Calculated properties

According to SCAN+rVV10, the (100) surface of SrSnS2 (space group P21/m) (4.2 Å film) has a calculated smallest direct gap of 2.349 eV.
When bulk MgO (Fm-3m) is measured, the band gap is 7.8 eV (direct). At the HSE06 level, MgO(10-10) surface (space group P6_3mc, no. 186) (11.3-Å-thick slab) shows a calculated smallest direct gap of 3.493 eV.
At the HSE06 level, B4PAsSb2(11-20) surface (space group R3m, no. 160) (3.5-Å-thick slab) shows a calculated smallest direct gap of 2.079 eV.
In the lab, bulk LaNbO4 (monoclinic fergusonite, C2/c) shows a band gap of 4.35 eV (powder, UV-vis diffuse reflectance). At the HSE06 level, monoclinic LaNbO4(110) surface (9.8-Å-thick slab) shows a calculated smallest direct gap of 5.322 eV.
According to PBEsol, Pb2Sn2SeTe3(010) surface (space group C2/m, no. 12) (8.9-Å-thick slab) has a calculated smallest direct gap of 0.560 eV.
At the HSE06 level, GaAl2PSb2(010) surface (space group Cm, no. 8) (6.3-Å-thick slab) shows a calculated smallest direct gap of 0.973 eV.
According to MS1, Pb2SnSTe2(11-20) surface (space group P3m1, no. 156) (6.6-Å-thick slab) has a calculated smallest direct gap of 0.918 eV.
According to HSE03, Mg2ZnN2(110) surface (space group I4/mmm, no. 139) (13.3-Å-thick slab) has a calculated smallest direct gap of 1.635 eV.
At the HSE06 level, a sheet of PdTeO3 (space group P21/m) (2 layers) shows a calculated smallest direct gap of 2.776 eV and a direction-averaged hole mass mh (harmonic mean) of 1.393 m₀.
According to MGGAC, an ultrathin sheet of Al2S2Se (space group C2/m, no. 12) (2L) has a calculated smallest direct gap of 3.453 eV.
At the WC level, KCO2H (space group Cmcm) shows a calculated smallest direct gap of 4.355 eV.
At the HSE06 level, Cd4HgS3Te2(010) surface (space group Cm, no. 8) (8.6-Å-thick slab) shows a calculated smallest direct gap of 2.195 eV.
According to HISS, the (110) surface of FrTlCl3 (space group Fm-3m) (15.6 Å film) has a calculated smallest direct gap of 2.703 eV.
At the optB88-vdW level, KAuC2 (space group P4/mmm, no. 123) shows a calculated smallest direct gap of 2.055 eV.
At the HSE06 level, the (010) surface of Tl3ClBr2 (space group Immm) (13.0 Å film) shows a calculated smallest direct gap of 3.597 eV.
Experiment gives CdTe (F-43m) a band gap of 1.49 eV (300 K). According to MGGAC, CdTe (space group Pnma, no. 62) has a calculated smallest direct gap of 1.957 eV.
At the HSE06 level, AlSnO3(10-11) surface (space group P-31m, no. 162) (10.8-Å-thick slab) shows a calculated smallest direct gap of 2.697 eV.
At the HSEsol+SOC level, a thin (001)-oriented layer of CuBiO3 (around 13 Å in thickness, indices relative to the ordered structure's axes, outermost Bi exchanged for Sb) shows a calculated smallest direct gap of 1.745 eV.
At the HSE06 level, BaZnTiSe4(100) surface (space group P4/nbm, no. 125) (16.3-Å-thick slab) shows a calculated smallest direct gap of 2.819 eV.
At the r2SCAN level, Cs2CdAsH(100) surface (space group P2_1/m, no. 11) (14.5-Å-thick slab) shows a calculated smallest direct gap of 1.664 eV.
At the PBEsol level, CdPo(110) surface (space group F-43m, no. 216) (11.8-Å-thick slab) shows a calculated smallest direct gap of 0.568 eV.
At the r2SCAN level, AgTlS(010) surface (space group Pnma, no. 62) (6.5-Å-thick slab) shows a calculated smallest direct gap of 1.307 eV.
According to r2SCAN+D3(BJ), ZrICl (space group C2/m, no. 12) has a calculated smallest direct gap of 0.661 eV.
Measurements on bulk Li2CdSiS4 (orthorhombic, Pmn21) find a band gap of 3.76 eV. At the HSE06 level, Li2CdSiS4(100) surface (space group I-4, no. 82) (14.0-Å-thick slab) shows a calculated smallest direct gap of 3.783 eV.
At the HSE06 level, In3PSb2(010) surface (space group Cm, no. 8) (6.7-Å-thick slab) shows a calculated smallest direct gap of 1.056 eV.
When bulk ZnSnO3 (R-3) is measured, the optical gap is 3.7 eV (at an unstated temperature, by optical absorption). According to HISS, ilmenite ZnSnO3(10-11) surface (8.7-Å-thick slab) has a calculated smallest direct gap of 3.873 eV.
Experiment gives bulk ZnTa2O6 (Pbcn) a band gap of 4.36 eV. At the r2SCAN level, trirutile ZnTa2O6(100) surface (7.1-Å-thick slab) shows a calculated smallest direct gap of 3.611 eV.
According to HSE06, a sheet of W2SnS5Te (space group Cm) (2 layers) has a calculated smallest direct gap of 0.830 eV.
At the HSE06 level, CsBrF6(11-20) surface (space group R-3m, no. 166) (5.8-Å-thick slab) shows a calculated smallest direct gap of 5.234 eV.
At the r2SCAN+SOC level, AgPbSeF (space group P4/nmm, no. 129) shows a calculated smallest direct gap of 1.726 eV.
At the HSE06 level, an ultrathin sheet of PbSnS2 (space group P2_1/c, no. 14) (3L) shows a calculated smallest direct gap of 1.875 eV.
At the r2SCAN+rVV10+SOC level, CsScS2 (space group R3m, no. 160) shows a calculated smallest direct gap of 2.665 eV.